Computed values

With DFT (PBEsol), we obtain for KNbMoO6 (space group P4bm) a volume of 13.6 Å³/atom.
Calculations on V3Fe3Sn4 (space group C2/m) with r2SCAN meta-GGA (remark: the magnetic order is undecided) yield a largest atomic moment of 2.63 μB, a magnetisation of 0.00 T and a size of the spin polarisation at Fermi level of 0.00 %.
Calculations on K4MnGa3O8(OH)4 (space group P-4) with r2SCAN meta-GGA yield an energy of formation of -1.65 eV/atom.
In the lab, CuS2 (Pa-3) shows a bulk modulus of 98.8 GPa (powder, X-ray diffraction to 7 GPa). With r2SCAN+rVV10, we obtain for copper disulfide (CuS2) (space group C2/m) a bulk modulus of 86 GPa.
With r2SCAN+U, we obtain for MgTi5O10 (space group P2_1) a bulk modulus of 177 GPa.
Calculations on Ba3Sb2P4 (space group P2_1/c) with r2SCAN meta-GGA yield a density of 4.69 g/cm³, an energy above competing phases of 70 meV/atom and a cohesive energy of 3.65 eV/atom.
With r2SCAN meta-GGA, we obtain for In2NbO5 (space group P2_1/c) a net moment of 0.00 μB/atom.
With r2SCAN meta-GGA, we obtain for CaSc2Si2 (space group Cmmm) an energy of formation of -0.58 eV/atom.
With DFT (PBEsol), we obtain for a (001)-oriented FeTh2N4 surface (space group I4/mmm) a work function of 3.08 eV.
With r2SCAN meta-GGA, we obtain for MnCo3Ga2 (space group Cmmm) a bulk modulus of 169 GPa.
With r2SCAN meta-GGA, we obtain for WMo3N6 (space group C2/m) a density of 8.58 g/cm³, an energy above competing phases of -27 meV/atom, a cohesive energy of 5.92 eV/atom and a states at Fermi level of 0.04 per eV per atom.
With r2SCAN+rVV10, we obtain for a (310)-oriented Cs3BiTe3 surface (space group P2_13) (remark: perhaps lowered by a distortion) a surface energy of 0.26 J/m2.
Calculations on Ga3AlO6 (space group C2) with r2SCAN meta-GGA yield a density of 5.39 g/cm³ and a cohesive energy of 5.29 eV/atom.
With r2SCAN+U, we obtain for NiPd2O3 (space group Cm) a density of 7.72 g/cm³, an energy above competing phases of 113 meV/atom and a states at Fermi level of 0.26 per eV per atom.
Calculations on Ba3SrCu2Se4 (space group P1) with r2SCAN meta-GGA yield a density of 5.10 g/cm³, an energy above competing phases of 61 meV/atom, a cohesive energy of 4.43 eV/atom and a states at Fermi level of 0.06 per eV per atom.
Calculations on PdGeAs2 (space group R-3) with r2SCAN+rVV10 yield a calculated band gap of 0.00 eV.
Experimentally, Mn2O3 (Pbca) has an ordered moment of 3.1 μB (for Mn, 2 K, neutron powder diffraction). With HSE06 hybrid DFT, we obtain for manganese sesquioxide (Mn2O3) (space group Pbca) a largest atomic moment of 3.37 μB, a magnetisation of 0.00 T and a lead of parallel spins over the best other order of -17 meV per magnetic atom.
With r2SCAN meta-GGA, we obtain for Ni3Pd5Te (space group C2/m) an energy of formation of -0.08 eV/atom.
With r2SCAN+rVV10, we obtain for Ag4CoS3 (space group R-3) a calculated band gap of 0.00 eV.
With r2SCAN meta-GGA, we obtain for a (21-31)-oriented Zr3Co3GaSi2 surface (space group P-62m) a surface energy of 2.26 J/m2.
Calculations on Fe2GeO5 (space group P21/c) with r2SCAN meta-GGA yield an energy of formation of -1.66 eV/atom.
Calculations on Sr2GeO3 (space group Pbca) with r2SCAN meta-GGA yield a density of 4.83 g/cm³, an energy above competing phases of 82 meV/atom and a cohesive energy of 5.18 eV/atom.
With DFT (PBEsol), we obtain for Li2MgTiCu2Ga2 (space group P-4m2) a volume of 13.5 Å³/atom.
Calculations on Pd3Tl (space group P6_3/mmc) with DFT-LDA yield a net moment of 0.00 μB/atom.